DFT results

## ordered MoS1.5Se0.5 [P3m1], ε_[11-20] = +2.4%, uniaxial
GFN1-xTB (tight binding) results
remark: doubtful: it relaxed to a cell whose proportions differ from the given one's by over 8%
volume: 18.7 Å³/atom

## HgZnSeTe [P3m1], +1.5% biaxial strain in the (11-20) plane
PET-OMat-S (machine-learned potential) results
volume: 30.6 Å³/atom

## rock-salt LiCl [Fm-3m], +2% uniaxial strain along [111]
GGA-PBE results
volume: 17.4 Å³/atom
measured: unstrained LiCl (Fm-3m): volume 17.00 Å³/atom (diffraction)

## Mg2AsI [R3m]
GGA-PBEsol results
volume: 31.2 Å³/atom

## YSc2InN4 [I4/mmm]
r²SCAN+D3(BJ) results
volume: 12.5 Å³/atom

## Sc5InN6 [P2/m], ε_[010] = +1%, uniaxial
GGA-PBE results
volume: 11.8 Å³/atom

## PbZrO3 (PZO) [I4/m]
GGA-PBEsol results
volume: 16.9 Å³/atom
measured: PbZrO3 (Pbam): volume 14.27 Å³/atom (100 K, diffraction)

## Sc2InN3 [I4/mmm]
SevenNet-0 (machine-learned potential) results
volume: 12.0 Å³/atom

## zincblende Si0.5Ge0.5 [F-43m]
WC results
volume: 21.4 Å³/atom

## GeSb2Te4 [I-4m2], at 4 GPa
DFT-LDA results
volume: 28.2 Å³/atom

## tetragonal BaTiO3 [P4mm], +0.8% uniaxial strain along [001]
rigid-ion Morse (force field) results
remark: doubtful
volume: 12.9 Å³/atom
measured: unstrained BaTiO3 (P4mm): volume 12.86 Å³/atom (diffraction)

## HfWO5 [I4mm], at 6 GPa
MACE-MPA-0 (machine-learned potential) results
volume: 18.9 Å³/atom

## NbWV2O8 [P2/m], ε_[100] = +0.75%, uniaxial
GGA-PBE results
volume: 11.0 Å³/atom

## Sn4SSeTe2 [P2/m]
MACE-MPA-0 (machine-learned potential) results
volume: 29.5 Å³/atom

## SiTeO4 [Cmmm], at 15 GPa
GGA-PBE results
volume: 10.5 Å³/atom

## KLaZr2O6 [I-42m], +1.6% biaxial strain in the (001) plane
PET-MAD-S 1.6 (machine-learned potential) results
volume: 14.2 Å³/atom

## O'3-sodium nickel oxide [C2/m]
GGA-PBE results
volume: 10.2 Å³/atom
measured: volume 9.98 Å³/atom (diffraction)

## La2FeAlO6 [Fm-3m]
SevenNet-0 (machine-learned potential) results
volume: 11.7 Å³/atom

## Pd2Ni3 [I4/mmm]
GGA-PBE results
volume: 12.8 Å³/atom

## AlTaO4 (aluminum tantalate) [P-4m2], at 3 GPa
GGA-PBEsol results
volume: 9.6 Å³/atom
measured: AlTaO4 (C2/m) at ambient pressure: volume 11.73 Å³/atom (diffraction)

## Be2MgZn2O5 [Cm], -1.5% biaxial strain parallel to (001)
GGA-PBEsol results
volume: 9.5 Å³/atom

## ZrBeSi [P63/mmc]
DFT-LDA results
volume: 14.0 Å³/atom

## Heusler VMn2Al [Fm-3m]
GGA-PBE results
remark: doubtful
volume: 12.3 Å³/atom

## ordered InP0.125As0.875 [R3], ε_[1-100] = +1.5%, uniaxial
GGA-PBE results
volume: 26.8 Å³/atom

## Cs3ZnBr5 [I4/mcm], -3% biaxial strain in the (001) plane
GGA-PBEsol results
volume: 36.7 Å³/atom

## LaYO3 (lanthanum yttrium oxide) [P3m1]
DFT-LDA results
volume: 14.2 Å³/atom

## wurtzite aluminum arsenide
GGA-PBE results
volume: 23.6 Å³/atom
measured: AlAs (F-43m): volume 22.67 Å³/atom (diffraction)

## Hg2SSe [P3m1], -2.4% biaxial strain in the (0001) plane
PBEsol+D3(BJ) results
volume: 26.2 Å³/atom

## Al3BP2As2 [Pmm2]
GGA-PBEsol results
volume: 19.2 Å³/atom

## ordered Sn0.125Si0.375Ge0.5 [Amm2]
GGA-PBE results
volume: 23.9 Å³/atom

## ZrTiGeSi3 [C2], -1% biaxial strain parallel to (001)
PET-OMat-S (machine-learned potential) results
volume: 15.7 Å³/atom

## ordered Mg0.5Zn0.5O [P-6m2], -0.5% biaxial strain parallel to (10-10)
rigid-ion Morse (force field) results
volume: 11.0 Å³/atom